Computed values

| compound | symmetry | case | method | remark | result | measured |
|---|---|---|---|---|---|---|
| A15 AuNb3 | - | - | optPBE-vdW | - | mean atomic volume 18 Å³ per atom | volume 17.73 Å³/atom (diffraction) |
| Ga2BaB2O7 | R32 | - | r2SCAN+D3(BJ) | - | average ε∞ 2.563; polarization-averaged long-wavelength refractive index 1.601; double refraction (ne − no) -0.038 | - |
| CsSiO6I | P312 | - | DFT-PBEsol | - | bulk modulus 65 GPa | - |
| InCu2 | P4/nmm | - | DFT-r2SCAN | - | density 8.641 g/cm3; average nearest-neighbor distance 2.573 angstrom; a-axis length 3.802 angstrom; c-axis length 6.433 angstrom; ⟨d⟩ from the In site to its 9 NNs 2.768 angstrom | - |
| Ba2NCl | R-3m | - | AM05 | - | mean atomic volume 27 Å³ per atom | - |
| HgBa2O3 | R-3m | - | DFT-HSE06 | - | computed lowest direct bandgap 3.508 eV | - |
| Mg2HgZnTe3Se | Pm | - | DFT (LDA) | doubtful | average ε∞ 8.057; polarization-averaged long-wavelength refractive index 2.838 | - |
| SiGe9 | I-4m2 | +1.6% axial strain in the [110] direction | r2SCAN0 | - | mean atomic volume 22 Å³ per atom | - |
| GaAl2AsBi2 | P3m1 | - | DFT-HSE06 | - | computed band gap Eg 0.0 eV | - |
| Zr2CSb | P63/mmc | - | DFT-r2SCAN | - | ΔEf -0.9 eV per atom | - |
| ZnWO4 | P2/c | +2% uniaxial strain along [010], other dimensions held | DFT-r2SCAN | - | total energy per atom referenced to zero strain 2.744 meV per atom; tension-positive uniaxial stress 3.827 GPa | - |
| InGaZnO4 | R3m | +1% biaxial strain in the (0001) plane | DFT-PBEsol | without LO-TO splitting | highest Γ-point phonon frequency 625 cm⁻¹ | - |
| Ir3Ti2Ca | P4/mmm | - | DFT-r2SCAN | - | ΔEf -0.8 eV per atom | - |
| C6H4ClNO2 | P1 | at 2 GPa | PBEsol+D3(BJ) | - | computed lowest direct bandgap 3.175 eV | - |
| Al3NiCo2 | C2/m | - | PET-OMat-S (machine-learned potential) | - | mean atomic volume 12 Å³ per atom | - |
| Ga2AlP2Sb | Cm | (100) in-plane biaxial strain of -1% | GW (G0W0@HSE06) | - | computed band gap Eg 1.6 eV | - |
| 1T-NbSe2 | P-3m1 | +1.5% uniaxial strain along [1-100] | optPBE-vdW | without LO-TO splitting | highest Γ-point phonon frequency 292 cm⁻¹ | - |
| Sr2SSe | R3m | - | DFT (LDA) | - | computed lowest direct bandgap 2.644 eV | - |
| Li6OTe2 | Fm-3m | - | GW (G0W0@HSE06) | - | computed band gap Eg 2.3 eV | - |
| CdMgSe2 | Cm | - | DFT-HSE06 | - | computed band gap Eg 2.5 eV | - |
| Mn2BaGe2 | I4/mmm | - | optB88-vdW | - | computed band gap Eg 0.0 eV | - |
| In2Ga3As4Sb | Cm | - | DFT-r2SCAN | - | computed band gap Eg 0.3 eV | - |
| Sr2CN2BrI | Cm | - | GLLB-SC | - | computed band gap Eg 7.0 eV | - |
| Al3InP3Sb | Pmm2 | - | SG4 | - | bulk modulus 73 GPa | - |